Experimentally, SrO (Fm-3m) has a band gap of 5.7 eV. SrO (space group P63/mmc) was studied in B1WC, where its theoretical E_gap equals 4.3 eV.
Within DFT-LDA, Hf₂AgN (hafnium silver nitride) (space group P6₃/mmc, no. 194) is found to have an average volume per atom of 15 Å³/atom.
Within r2SCAN meta-GGA, VCoSi₂ (vanadium cobalt silicide) (space group P4/nmm, no. 129) is found to have an average volume per atom of 12 Å³/atom.
TaRu2In (space group Fm-3m) was studied in DFT (PBEsol), where its average volume per atom equals 16 Å³/atom.
Mg3ZnSeSTe2 (space group Pm) (2 + 2 superlattice) was studied in HSE06 hybrid DFT, where its hole effective mass m_h* harmonically averaged over directions equals 0.505 m₀.
Within DFT-LDA, Cs₃Rb₃TeSe₅ (space group P31m, no. 157) (superlattice period 1 + 1) is found to have a frequency of the highest optical mode at Γ in the computed cell of 230.7 cm-1 and a median optical excitation energy of 5.073 eV.
AlGaN₂ (aluminum gallium nitride) (space group P3m1, no. 156) (superlattice period 2 + 2) was studied in HSE06 hybrid DFT, where its average volume per atom equals 11 Å³/atom.
V4MoWMnFe (space group Pm) (2 + 2 superlattice) was studied in r2SCAN meta-GGA (remark: doubtful), where its spin polarization P close to the Fermi level equals 5.46 % and its highest spin magnetic moment among all atomic sites equals 2.639 Bohr magnetons.
Within MACE-MPA-0 (machine-learned potential), the Ni-Au compound Ni₃Au (space group C2/m, no. 12) is found to have a bulk modulus B_0 of 166 GPa.
Experimentally, CaIrO3 (Cmcm) has a saturation moment per atom of 0.008 μB (polycrystal, 5 K, SQUID magnetometry). CaIrO3 (space group Cmcm) was studied in vdW-DF-cx, where its magnetization M equals 0.1 μ_B/atom.
Within DFT-LDA, the Fe-Al compound Fe₃Al (space group Pm3̄n, no. 223) is found to have an average volume per atom of 11 Å³/atom.
LuCuSi (space group P63/mmc) was studied in DFT (PBEsol), where its average DOS within approximately ±0.4 eV of the Fermi level equals 0.392 states/eV per atom.
Within DFT (PBEsol), TiMnCo4Sn2 (space group P4/nmm) (2 + 2 superlattice) is found to have an average DOS within approximately ±0.4 eV of the Fermi level of 0.490 states/eV per atom, a spin polarization P close to the Fermi level of 28.51 % and a highest spin magnetic moment among all atomic sites of 3.277 Bohr magnetons.
Y₃TiO (yttrium titanium oxide) (space group Pm3̄m, no. 221) was studied in HSE06 hybrid DFT (remark: doubtful: it includes the strain energy of another functional's geometry), where its ΔE_f equals -1.1 eV per atom.
Within r2SCAN meta-GGA, Li₄CaPbP₂H₂ (space group C2/m, no. 12) (superlattice period 2 + 2) is found to have an average DOS within approximately ±0.4 eV of the Fermi level of 0.086 states/eV per atom.
the Co-Cu-Au-Ni compound CoCuAuNi₂ (space group P4mm, no. 99) (superlattice period 1 + 1) was studied in PBEsol+DMFT, where its highest long-lived on-site d-electron moment in the paramagnetic (PM) phase equals 1.405 Bohr magnetons, its largest instantaneous d-shell magnetic moment equals 1.773 Bohr magnetons and its mass enhancement m*/m equals 4.086.
CVMo (space group P3̄m1, no. 164) (superlattice period 2 + 2) was studied in rev-vdW-DF2, where its average DOS within approximately ±0.4 eV of the Fermi level equals 0.533 states/eV per atom.
Within optB88-vdW, Sc2Te3 (space group I41md) is found to have a theoretical E_gap of 1.6 eV.
Within AM05, SrNi₂Ge (strontium nickel germanide) (space group R3̄m, no. 166) (remark: doubtful: it includes the strain energy of another functional's geometry) is found to have a ΔE_f of -0.4 eV per atom.
Within r2SCAN meta-GGA, CsKRbAu₃As₂ (space group R3̄m, no. 166) (superlattice period 2 + 2) is found to have a ΔE_f of -0.6 eV per atom.
TaNbS₄ (tantalum niobium sulfide) (space group P3m1, no. 156) (superlattice period 2 + 2) was studied in HSE06+D3(BJ), where its average volume per atom equals 18 Å³/atom.
LuTaN2 (space group P63/mmc) was studied in AM05, where its average DOS within approximately ±0.4 eV of the Fermi level equals 0.033 states/eV per atom.
the Pd-Ag-Zn-Hg compound Pd₄Ag₂ZnHg (space group Pmma, no. 51) (superlattice period 2 + 2) was studied in MACE-MPA-0 (machine-learned potential), where its average volume per atom equals 17 Å³/atom.
In experiments on ScN (Fm-3m), the bulk modulus is 221 GPa (powder, synchrotron XRD in a diamond anvil cell to 53.9 GPa). rock-salt ScN (space group Fm-3m) was studied in vdW-DF-cx, where its bulk modulus B_0 equals 209 GPa.
In₄TeS (space group Amm2, no. 38) was studied in HSE06 hybrid DFT, where its theoretical E_gap equals 0.0 eV.
Within DFT (PBEsol), the Yb-Pd-Pt-Pb compound YbPdPtPb (space group P4/mmm, no. 123) (superlattice period 1 + 1) is found to have a bulk modulus B_0 of 100 GPa.
Hg4SeTe3 (space group P3m1) was studied in SevenNet-l3i5+D3(BJ) (machine-learned potential), where its ΔE_f equals -0.1 eV per atom.
Within DFT (PBEsol), the Sc-Co-Al-Ga compound ScCo₂AlGa (space group Cmme, no. 67) (superlattice period 2 + 2) is found to have an average volume per atom of 15 Å³/atom.
the Fe-Pd-Ni compound FePdNi₂ (space group P4/mmm, no. 123) was studied in MS1, where its magnetization M equals 1.3 μ_B/atom.
Within DFT (PBEsol), LaBrClI (space group Pm, no. 6) (superlattice period 3 + 3) is found to have an average volume per atom of 31 Å³/atom.
Within BEEF-vdW, the V-Ni-Pd compound V₂Ni₃Pd₃ (space group Pmmn, no. 59) (superlattice period 2 + 2) is found to have an average DOS within approximately ±0.4 eV of the Fermi level of 0.905 states/eV per atom.
Within MACE-MPA-0 (machine-learned potential), the Hf-Ti-Ag compound HfTiAg₂ (space group P2₁/m, no. 11) (superlattice period 4 + 4) is found to have an average volume per atom of 18 Å³/atom.